Computed values

[GGA-PBEsol] ZrRu3N4 [Cmmm], at 3 GPa: calculated electronic band gap = 0.0 eV
[rev-vdW-DF2] trigonal V3Se2Te4 [P3m1], at the lattice parameters of Mo3Se2Te4: N(E) within ~0.2 eV of EF = 0.648 states/eV per atom, spin polarisation of the electronic states near the Fermi level = -9.99 %, highest spin moment of any atom = 0.915 μB
[PET-MAD-S 1.6 (machine-learned potential)] monoclinic Nb4Ru5Cu [C2/m]: lowest zone-centre optic mode frequency (negative when imaginary) = 59.74 cm-1
[LDA] monoclinic CaVI4 [P2/m] (remark: doubtful: it includes the strain energy of another functional's geometry): formation energy per atom = -1.3 eV atom⁻¹
[PET-MAD-S 1.6 (machine-learned potential)] tetragonal CuAl2NSe2 [I-4m2]: lowest zone-centre optic mode frequency (negative when imaginary) = 70.49 cm-1
[LDA] orthorhombic MgHg2Zn2S5 [C222_1]: effective mass of electrons = 0.12 m_e
[MACE-MPA-0 (machine-learned potential)] hexagonal Ag3Sn [P6_3/mmc]: cell volume per atom = 20 Å³/atom [lab value: Ag3Sn (Pmmn): volume 18.49 Å³/atom (diffraction)]
[rVV10] triclinic C3H6N8 [P-1], biaxially strained by -1% in the (001) plane (remark: doubtful): effective mass of electrons = 4.17 m_e
[MACE-MPA-0 (machine-learned potential)] orthorhombic HfTi2B4 [Immm] (remark: without LO-TO splitting): top zone-centre optical mode = 692 cm-1
[MS-PBEl] tetragonal In4GeTe3 [I4/mmm]: calculated electronic band gap = 0.0 eV
[PET-OMAD-S (machine-learned potential)] cubic Pt2CuZn [Fm-3m]: ΘD (elastic) = 215.8 K
[MS-B86bl] corundum-type divanadium trioxide: calculated electronic band gap = 0.0 eV [lab value: V2O3 (phase not stated): band gap 0.66 eV (70 K)]